Computed values

- Cr5Ge3C [P6_3/mcm, no. 193], -1.2% axial strain in the [0001] direction: DFT (PBEsol) average volume per atom 12 Å3/atom
- YTaO4 [Cmc2_1, no. 36]: PET-MAD-S 1.6+D3(BJ) (machine-learned potential) average volume per atom 13 Å3/atom; vs expt.: YTaO4 (P2/c): volume 12.21 Å³/atom (diffraction)
- Sc4Te3Se [Cmmm, no. 65]: DFT (PBEsol) average volume per atom 23 Å3/atom
- Cu2HgGeS4 [Ama2]: DFT (r2SCAN) average volume per atom 20 Å3/atom; vs expt.: Cu2HgGeS4 (I-42m): volume 19.84 Å³/atom (diffraction)